DFT results

* Co2Rh (space group Pnma), (011) surface: GGA-PBEsol E_surf 2.79 J m-2
* Mn ferrite (space group P3m1): r²SCAN+U+rVV10 energy of the FM state above the lowest magnetic order (collinear or noncollinear) 227 meV per magnetic atom
* palladium(IV) oxide (space group P-3m1): r²SCAN density ρ 6.49 g/cm^3, E_coh per atom 3.69 eV/atom [experiment: PdO2 (rutile, P42/mnm): density 7.44 g/cm³ (powder, pycnometric)]
* enargite-type copper selenophosphate: HSE calculated bandgap 1.08 eV [experiment: band gap 1.35 eV (optical band gap)]
* YCu2O4 (space group C2/c): r²SCAN density ρ 6.13 g/cm^3, ΔE vs. competing phases -47 meV atom⁻¹, E_coh per atom 5.23 eV/atom
* GaNbSbO5 (space group P-1): r²SCAN+rVV10 formation energy -2.19 eV/atom
* MnFe2GaN4 (space group I-42m): r²SCAN V/N 11.2 Å^3/atom
* Ti3VFe4Sb4 (space group I-42m): r²SCAN magnetization M 0.25 Bohr magnetons per atom
* NbVCo (space group P4122): GGA-PBEsol formation energy -0.19 eV/atom
* Sc2Au4ZnAl (space group P4/mmm), (201) facet: r²SCAN (remark: perhaps lowered by a distortion) E_surf 1.22 J m-2
* Cu2Au5Al (space group Pbam), (201) facet: r²SCAN electron work function 5.03 eV
* Mg3V7Si5O20 (space group C2/m), (201) facet: r²SCAN+U (remark: may be polar) E_surf 1.84 J m-2
* cubic Laves phase ScNi2, (111) facet, without spin polarization: r²SCAN E_surf 2.10 J m-2
* HfZrSnO5 (space group R-3m): r²SCAN+rVV10 formation energy -3.01 eV/atom
* Hg3(BH4)2Te2 (space group I2_13): HSE calculated bandgap 3.38 eV
* cobalt monoarsenide (space group Pnma): r²SCAN+rVV10 magnetization M 0.17 Bohr magnetons per atom
* Y3AlN4 (space group Pca2_1): r²SCAN V/N 13.8 Å^3/atom
* Y2ZrGeTe6 (space group Fdd2): r²SCAN+rVV10 V/N 32.9 Å^3/atom
* Bi2Co2O5 (space group I4/mmm): r²SCAN+U+rVV10 formation energy -1.08 eV/atom
* FeCo2Zn (space group Fm-3m), (210) facet: r²SCAN electron work function 4.35 eV
* TaOsIr (space group Pnma): r²SCAN formation energy -0.47 eV/atom
* GeRu2O6 (space group P4_2/mnm): r²SCAN density ρ 6.73 g/cm^3, ΔE vs. competing phases 21 meV atom⁻¹, E_coh per atom 5.10 eV/atom
* HfCO4 (space group I4_1/amd): r²SCAN+rVV10 magnetization M 0.00 Bohr magnetons per atom
* Cu2RuO3 (space group C2/m): r²SCAN (remark: the magnetic order is undecided) magnetization M 0.16 Bohr magnetons per atom
* MnFe3B2 (space group Pmmn): r²SCAN shear modulus of elasticity 132 GPa, Young modulus 327 GPa
* potassamide (space group P2_1/m): r²SCAN calculated bandgap 2.73 eV
* CrWF6 (space group R32): r²SCAN+U bulk modulus B_0 35 GPa
* Ga2AlB3 (space group C2/m): r²SCAN magnetization M 0.00 Bohr magnetons per atom
* TaMoCrC (space group P4/nmm): r²SCAN largest site-resolved magnetic moment 2.12 Bohr magnetons, μ_0M 0.00 T, abs(P(E_F)) 0.00 %
* Co2Fe6VO8(PO4)3 (space group Pm): r²SCAN+U density ρ 4.19 g/cm^3, ΔE vs. competing phases 14 meV atom⁻¹
* GeSe2S (space group P-1): r²SCAN calculated bandgap 1.49 eV
* Y2IrO5 (space group R-3m): r²SCAN V/N 12.2 Å^3/atom